First-principles data

Compound  Symmetry  Case  experiment  Method  Remark  Result
NiRhCuAl  Pmm2  (110) surface, 6.4 Å film  -  DFT-PBE  -  density of states within about 0.2 eV of the Fermi energy 0.870 states/eV per atom
monoclinic ordered Hf0.25Ti0.75O2  No. 10  Cl_O (site 3 of 4), 6.25% Cl doping  -  PBE+U  -  calculated width of the largest electronic gap close to E_F 1.137 eV; calculated energy separation between the highest filled and lowest empty states 0.902 eV
monoclinic AlGaBP3  No. 6  -  -  SevenNet-0+D3(BJ) (machine-learned potential)  -  atomic volume 16.9 Å3/atom
gamma-SnF2  -  (001) slab, 10.2 Å thick film  -  PBE0@PBE  -  conduction band minimum below the vacuum level 1.97 eV
tetragonal HfTiZr2O8  No. 121  neutral Hf_i, relative to the pure elements, supercell of 24 atoms  -  DFT-r2SCAN  doubtful  energy of formation 2.87 eV
Pb2SSe  P3m1  (11-20) surface, 6.3 Å film  -  TPSS  -  conduction band minimum below the vacuum level 4.01 eV
tetragonal Ga3SbS4  No. 139  -  -  MACE-MPA-0 (machine-learned potential)  -  wavenumber of the lowest-lying optical phonon at the Brillouin zone centre (negative if imaginary) -77.42 cm-1
CuAu-ordered In0.5Ga0.5Sb  -  neutral F_i, supercell of 32 atoms  -  DFT-PBEsol  -  largest atomic shift in the host crystal 0.038 angstrom
Sc3BIn  R-3m  -  Sc3BIn (Pm-3m): volume 18.96 Å³/atom (diffraction)  PW91  -  atomic volume 20.5 Å3/atom
ZrO2  -  slab model of the (010) surface, about 8 Å thick, with tin in place of the outermost zirconium  -  DFT-PBE  -  average nearest-neighbour interatomic distance 2.026 angstrom; thickness between the outermost atoms 6.986 angstrom; shortest interatomic distance between a substituted site and the remainder of the film 1.932 angstrom
FeCoNi  -  slab model of the (100) surface, ~12 Å thick ({0001} of the parent hexagonal lattice)  -  DFT (LDA)  -  lattice parameter a 2.406 angstrom; cell parameter along the b axis 4.197 angstrom; average nearest-neighbour interatomic distance 2.384 angstrom; thickness between the outermost atoms 9.907 angstrom
orthorhombic Ta2O5  No. 59  (010) slab, 6.6 Å thick film  -  DFT-PBEsol  doubtful: it includes the strain energy of another functional's geometry  surface energy σ 0.90 J/m2